PBEsol run on K5CuSe3 (space group P-62m) finished: volume = 34.8 Å³ per atom
PBE run on BaEuAl8 (space group Cmmm) finished: largest spin moment on one atom = 6.556 μB
PBE run on anhydrous magnesium chloride (space group P42/mnm), -2% biaxial strain in the (001) plane finished: lowest optical phonon at the zone centre (negative if imaginary) = 30.81 cm⁻¹, mean electronic relative permittivity = 3.003, long-wavelength refractive index (mean over directions) = 1.733, birefringence (extraordinary less ordinary index) = 0.011 [experimental value: unstrained MgCl2 (chloromagnesite): refractive index = 1.675 (at 589 nm, single tabulated index)]
PBEsol run on Cu2PbZrSe4 (space group Pm) finished: volume = 22.1 Å³ per atom
PBEsol run on Ir4Cd (space group R-3m) finished: density of states within about 0.2 eV of the Fermi level = 0.900 states/eV per atom
LDA run on sodium monoxide (space group Pn-3m) finished: volume = 19.7 Å³ per atom [experimental value: Na2O (Fm-3m): volume = 14.25 Å³/atom (diffraction)]
RPBE run on ordered RbCaCl2.5Br0.5 (space group Cmmm) (remark: doubtful: it includes the strain energy of another functional's geometry) finished: formation energy = -2.15 eV per atom
PET-OMat-S (machine-learned potential) run on AgCuAl3 (space group P3m1), -0.8% biaxial strain in the (0001) plane finished: energy relative to the unstrained cell = 1.088 meV/atom, mean in-plane stress, positive in tension = -1.311 GPa
r2SCAN run on B2 LuAu (space group Pm-3m), -3% biaxial strain in the (111) plane finished: lattice constant a = 3.479 Å, density = 14.70 g/cm³, mean distance to the nearest neighbour = 2.969 Å, shortest distance from Au to its first shell of neighbours = 2.969 Å, longest distance from Au to its first shell of neighbours = 3.141 Å, strain normal to the (111) plane = 3.384 % [experimental value: unstrained LuAu (Pm-3m): a = 3.495 Å (diffraction)]
LDA run on ordered PtSe0.5Te0.5, two-dimensional crystal, on the lattice of Pt2STe (remark: without LO-TO splitting) finished: highest zone-center phonon frequency = 207 cm⁻¹
PBEsol run on SnMoS4 (space group Imma), at 1.5 GPa finished: lattice constant a = 6.509 Å, lattice constant b = 7.388 Å, lattice constant c = 10.45 Å, density = 4.533 g/cm³, mean distance to the nearest neighbour = 2.422 Å, shortest distance from Mo to its first shell of neighbours = 2.374 Å
LDA run on Pb2ZrSnO6 (space group P4mm) finished: volume = 13.6 Å³ per atom
PBE run on Ta2TiVO8 (space group Imm2) finished: volume = 11.4 Å³ per atom
PBEsol run on LiZnGa2 (space group P2/m) finished: density of states within about 0.4 eV of the Fermi level = 0.283 states/eV per atom
rigid-ion Morse (force field) run on ordered Sn0.5Si0.5O2 (space group C2), -3% biaxial strain in the (001) plane (remark: doubtful: it relaxed to a cell whose proportions differ from the given one's by over 8%) finished: mean in-plane stress, positive in tension = -1.418 GPa
PBE0 run on cubic thallium monoiodide (space group Pm-3m) finished: calculated band gap = 2.51 eV [experimental value: TlI (Cmcm): band gap = 2.87 eV (single crystal, 2 K, polarised reflectance)]
WC run on ordered SrHf0.5Ti0.5O3 (space group Amm2), +3% shear strain between [001] and [100] finished: mean electron effective mass = 1.74 electron masses
PBEsol run on ordered Ta0.5Nb0.5Ru (space group P4/mmm), +3% biaxial strain in the (100) plane finished: volume = 16.2 Å³ per atom
LAK run on ZrSi3C2Ge2 (space group Pm) (remark: doubtful: it includes the strain energy of another functional's geometry) finished: formation energy = 0.14 eV per atom
PBEsol run on AuCu3Sn4 (space group P2/m), +1.5% uniaxial strain along [100] finished: energy relative to the unstrained cell = 1.564 meV/atom, uniaxial stress, positive in tension = 1.880 GPa
PBE run on WRu (space group P4/mmm) finished: density of states within about 0.2 eV of the Fermi level = 0.977 states/eV per atom, mean Fermi velocity = 6.033 10⁵ m/s
PET-OMat-S (machine-learned potential) run on PtCuGa6 (space group P-6m2) finished: elastic constant C11 = 47.81 GPa, elastic constant C12 = 118.1 GPa, elastic constant C13 = 46.56 GPa, elastic constant C33 = 91.75 GPa, elastic constant C44 = 0.08 GPa
PBE+U run on ordered Hf0.5Ti0.5AsBr, two-dimensional crystal (remark: doubtful) finished: electron affinity = 3.66 eV
PBE run on Tm12Fe2Pb3 (space group I4/mmm) finished: lattice constant a = 9.554 Å, lattice constant c = 9.970 Å